First-principles data

compound	space group	case	method	remark	result	experiment
LiBC4N4	P-43m	-	r2SCAN	-	cell parameter a 5.490 Å	a = 5.481 Å (X-ray diffraction)
orthorhombic Ag3Cd2Pd4	Immm	-	MACE-MPA-0 (machine-learned potential)	-	volume 17.2 Å³/atom	-
ZrSn4S7Se3	P3m1	P substituting for Se (site 1 of 3), 1 in 9	rVV10	doubtful: the moment doesn't fit the electron count, so bands are partly filled on this k-mesh	net spin magnetisation per cell 0.750 μ_B; largest on-site spin moment 0.192 μ_B	-
rhombohedral ordered InSe0.75S0.25	R3m	neutral indium-on-selenium antisite defect (InSe) (site 1 of 3), 32-atom cell, from the pure elements	r2SCAN+D3(BJ)	doubtful	defect formation energy 3.11 eV	-
orthorhombic Al3Au2Hf2RhZr	Amm2	tantalum substituting for zirconium (TaZr), 1 in 4	r2SCAN	-	cell parameter a 4.097 Å; cell length b 11.62 Å; c-axis length 6.682 Å; mean dopant-site bond length (CN = 11) 2.981 Å; relative variation of the volume per atom -0.792 %	-
monoclinic GeNiSiZr2	C2/m	-	r2SCAN+rVV10	-	ΔHf -0.94 eV per atom	-
2H-tungsten disulfide	P63/mmc	iridium substituting for tungsten (IrW), 1 in 8	HSE06+D3(BJ)	-	ΔE_sub 4.37 eV	-
CrCl3	-	sheet	HSEsol	-	largest on-site spin moment 2.953 μ_B	-
LuAlHF5	I4mm	-	r2SCAN	-	mh* (harmonic average over directions) 6.376 m0	-
orthorhombic CaZrO3	Pnma	(001) surface, 11.1 Å film	MS1	-	calculated E_gap 4.43 eV	-
tetragonal GeLaNi	P4/nmm	-	r2SCAN	-	DOS near EF (about ±0.4 eV) 0.763 states/eV per atom	-
rhombohedral Al2As7GaIn4	R3m	neutral fluorine interstitial defect (F_i), 42-atom cell, from the pure elements	SevenNet-0 (machine-learned potential)	-	defect formation energy -2.14 eV	-